Q: What does PBE give for Cd2Zn2S3Te [P3m1]?
A: The ΔE<sub>f</sub> is -0.6 eV atom⁻¹.

Task: estimate the PBEsol result for a slab cut parallel to the (110) plane of MnCo<sub>2</sub>Si (approximately 8 Å thick, with Ni on the outermost Co sites).
Answer: work function Φ 4.8 eV

Q: What does r2SCAN give for a slab cut parallel to the (111) plane of Cu (approximately 10 Å thick, with Ni on the outermost Cu sites)?
A: The density of states N(E) averaged over approximately E<sub>F</sub> ± 0.2 eV is 0.712 states/eV per atom.

Task: estimate the MACE-MPA-0 (machine-learned potential) result for a nanosheet of TaS<sub>2</sub> [#166] (1-layer-thick film) (remark: doubtful: it includes the strain energy of another functional's geometry).
Answer: ΔE<sub>f</sub> -1.0 eV atom⁻¹

Task: estimate the HSE06@PBE result for ZnSe [#119] (ε<sub>biaxial</sub> = +1.2%, strain plane (001)).
Answer: calculated largest gap near E<sub>F</sub> 2.251 eV and calculated HOMO-LUMO energy gap ΔE<sub>HL</sub> 2.251 eV
As measured, unstrained ZnSe (F-43m) has a band gap of 2.7 eV (bulk).

Q: What does PBEsol give for HgZnSnSe<sub>2</sub>S<sub>2</sub> [#5]?
A: The m<sub>h</sub>* (harmonic average over directions) is 0.253 m0 and the formation energy referenced to the I-4 phases of HgZnSnS<sub>4</sub> and HgZnSnSe<sub>4</sub> is 1.065 meV/atom.

Task: estimate the PBE result for a (111)-oriented surface of fluorite-type CoSi<sub>2</sub> (film thickness 12.4 Å).
Answer: work function Φ 5.0 eV
Measurements on CoSi2 (Fm-3m) find a work function of 4.55 eV (polycrystal).

Task: estimate the PET-OMat-S+D3(BJ) (machine-learned potential) result for As substituting for S (next to 3 Ti) in TiSnS4 [P-3m1] (under -1.2% of biaxial strain in the (0001) plane, 1 in 16).
Answer: substitution energy E<sub>sub</sub> 2.2 eV

Task: estimate the PBEsol result for V substituting for Te in Na2Cu2TeO6 [C2/m] (1 in 4) (remark: doubtful).
Answer: substitution energy E<sub>sub</sub> -3.0 eV

Task: estimate the PBE result for FeB-type HfSi.
Answer: density of states N(E) averaged over approximately E<sub>F</sub> ± 0.2 eV 0.213 states/eV per atom

Task: estimate the PBE result for η-AuSn4 [Ccce].
Answer: atomic volume 26 Å³ per atom
As measured, AuSn4 (Aea2) has a volume of 24.84 Å³/atom (diffraction).

Task: estimate the PBEsol result for Cu3Au-type Cu<sub>3</sub>Pd.
Answer: atomic volume 12 Å³ per atom
Experimentally, it has a volume of 12.56 Å³/atom (diffraction).

Task: estimate the EAM (force field) result for a (10-10)-oriented surface of L1₁-ordered PtCu (film thickness 3.9 Å).
Answer: surface formation energy 2.7 J/m²

Task: estimate the HSE06 result for elpasolite Cs<sub>2</sub>KCrF<sub>6</sub>.
Answer: magnetization M 0.3 μ_B/atom

Task: estimate the HSE06@PBE result for a (010)-oriented surface of monoclinic Ga<sub>2</sub>S<sub>3</sub> [#9] (film thickness 13.1 Å).
Answer: EA 4.1 eV

Task: estimate the PBEsol+D3(BJ) result for a (10-11)-oriented surface of hexagonal La<sub>2</sub>O<sub>2</sub>S [#164] (film thickness 6.2 Å).
Answer: EA 1.8 eV

Q: What does PBEsol give for nitrogen-site germanium (next to 4 Al and 2 Sc) in ordered Sc<sub>0.5</sub>Al<sub>0.5</sub>N [#12] (sublattice concentration 1/16) (remark: doubtful)?
A: The net spin magnetization integrated over the cell is 0.314 Bohr magnetons and the highest spin moment of any atom is 0.081 Bohr magnetons.

Q: What does PBEsol give for Si substituting for Al (next to 8 Al and 4 Mg) in MgAl3 [Cmmm] (1 in 24)?
A: The substitution energy E<sub>sub</sub> is 0.2 eV.

Task: estimate the HSE06@PBE result for a (100)-oriented surface of monoclinic Ga<sub>2</sub>O<sub>3</sub> (film thickness 17.9 Å).
Answer: calculated energy band gap 4.0 eV
In experiments on bulk Ga2O3 (β, C2/m), the optical gap is 4.7 eV (single crystal, (100) face, UV transmission).

Q: What does r2SCAN+D3(BJ) give for a neutral selenium vacancy in TaWS<sub>3</sub>Se [#156] (supercell of 24 atoms) (remark: doubtful)?
A: The density of states N(E) averaged over approximately E<sub>F</sub> ± 0.4 eV is 0.382 states/eV per atom.

Task: estimate the PBE result for a (110)-oriented surface of Co<sub>3</sub>Fe<sub>2</sub>Ni [#25] (film thickness 8.1 Å).
Answer: magnetization M 1.8 μ_B/atom

Task: estimate the EAM (force field) result for PdAuPb<sub>4</sub> [#97] (remark: doubtful: it relaxed to a cell whose proportions differ from the given one's by over 8%).
Answer: Debye temperature from elastic constants 104.4 K

Q: What does PBEsol give for a (110)-oriented surface of RuFe<sub>2</sub>Pd [#123] (film thickness 4.2 Å) (remark: not the ground state)?
A: The magnetization M is 1.8 μ_B/atom.

Task: estimate the PBE result for calcium-site hafnium in CsCl-type CaTl [#221] (6.25% Hf substitution).
Answer: density of states N(E) averaged over approximately E<sub>F</sub> ± 0.4 eV 0.547 states/eV per atom

Task: estimate the PBEsol result for a (10-10)-oriented surface of ZrN [#194] (film thickness 8.2 Å).
Answer: work function Φ 4.0 eV
As measured, ZrN (Fm-3m) has a work function of 3.9 eV.

Q: What does LDA give for a nanosheet of MoSeTe [#164] (2-layer slab)?
A: The calculated direct band gap is 1.423 eV.

Q: What does PBEsol give for a (100)-oriented surface of rutile (TiO<sub>2</sub>) (film thickness 9.2 Å)?
A: The VBM depth below vacuum is 7.7 eV.
In experiments on TiO2 (P42/mnm), the ionisation energy is 7.67 eV (single crystal, (110) face, UPS work function plus XPS valence-band edge).

Task: estimate the PET-MAD-S 1.6 (machine-learned potential) result for a (010)-oriented surface of Na<sub>2</sub>SO<sub>4</sub>-V (film thickness 12.2 Å).
Answer: surface formation energy 0.5 J/m²

Q: What does PBEsol give for K<sub>4</sub>ZnCSe [#160] (remark: doubtful: it includes the strain energy of another functional's geometry)?
A: The ΔE<sub>f</sub> is 0.0 eV atom⁻¹.

Q: What does revPBE give for a (111)-oriented surface of K<sub>2</sub>MoCl<sub>6</sub> [#225] (film thickness 5.6 Å)?
A: The magnetization M is 0.2 μ_B/atom.

Task: estimate the SCC-DFTB (tight binding) result for substitutional silicon in Ag [#225] (sublattice concentration 1/27).
Answer: density of states N(E) averaged over approximately E<sub>F</sub> ± 0.4 eV 0.315 states/eV per atom

Q: What does r2SCAN give for neutral oxygen at an interstitial site in Au [#225] (27-atom supercell, referenced to the pure elements) (remark: doubtful: it includes the strain energy of another functional's geometry)?
A: The defect formation energy is 1.0 eV.